- NbSiSe (P4/nmm, tetragonal), +0.8% biaxial strain in the (001) plane: r2SCAN+D3(BJ) atomic volume 18.3 A^3/atom
- In₂Cu₂Te₃S (C2, monoclinic), +0.8% uniaxial strain along [001]: DFT-PBEsol atomic volume 27.2 A^3/atom
- cobalt monoboride (CoB) (I4₁/amd, tetragonal): DFT-PBEsol atomic volume 7.6 A^3/atom; vs experimental value: CoB (Pnma): volume = 7.86 Å³/atom (diffraction)
- AlIn₆Sb₇ (R3m, rhombohedral), -1% uniaxial strain along [0001]: PBEsol+D3 atomic volume 33.5 A^3/atom
- Al₄Nb₂Sc (I4/mmm, tetragonal): DFT-r2SCAN atomic volume 17.8 A^3/atom
- In₂TlCsICl₃ (P1, triclinic), P1 order with 45% unlike pairs: DFT-HSE06 atomic volume 39.4 A^3/atom
- C₄F₆ (R-3m, rhombohedral), at 1.5 GPa: HSE06+D3 atomic volume 12.3 A^3/atom
- BeCd2Te3 (Cmc21): PET-OMAD-S+D3(BJ) (machine-learned potential) atomic volume 28.4 A^3/atom